* W2S3Se (Cm): DFT-LDA volume 17.6 Å³/atom
* TiSnS4 (P-3m1), +0.8% biaxial strain in the (0001) plane: SevenNet-0+D3(BJ) (machine-learned potential) energy relative to the unstrained cell 1.221 meV/atom, mean in-plane stress, positive in tension 1.190 GPa
* niobium monoarsenide (I41md): DFT (PBEsol) volume 17.2 Å³/atom [measured: volume = 17.39 Å³/atom (diffraction)]
* Ti3Hf2CN4 (C2/m), under biaxial strain of +3% in the (100) plane: PET-OMat-S (machine-learned potential) energy relative to the unstrained cell 31.00 meV/atom, mean in-plane stress, positive in tension 14.56 GPa
* Cu6InAuS4 (R-3): DFT (PBEsol) formation energy 0.03 eV/atom
* HgInNaSr (P4/nmm): DFT (PBE) lattice constant a 5.438 Å, lattice constant c 8.173 Å, density 5.853 g/cm³, mean distance to the nearest neighbour 3.377 Å
* diantimony tritelluride (R-3m): PBE+D3 formation energy -0.13 eV/atom [measured: formation enthalpy = -56.5 kJ/mol (rhombohedral, 298 K)]
* SnZrTe4 (P-3m1): r2SCAN+D3(BJ) formation energy -0.60 eV/atom
* GeSi5N8 (R-3m), at p = 6 GPa: AM05 (remark: doubtful) hole mass (harmonic mean over directions) 0.999 m_e
* ruthenium(IV) sulfide (Pa-3), in the RuSe2 lattice: PET-OMat-S (machine-learned potential) (remark: without LO-TO splitting) highest zone-center phonon 319 cm-1
* Bi3Sn2Ag3Au7 (P3m1), at p = 1.5 GPa: DFT (PBE) lattice constant a 4.617 Å, lattice constant c 18.96 Å, density 12.18 g/cm³, mean distance to the nearest neighbour 2.852 Å, shortest distance from Sn to its first shell of neighbours 2.823 Å, longest distance from Sn to its first shell of neighbours 3.304 Å
* Pt2Mo-type Ni2V, -1% [100] uniaxial strain: r2SCAN meta-GGA longest distance from Ni to its first shell of neighbours 2.535 Å, mean transverse strain 0.321 %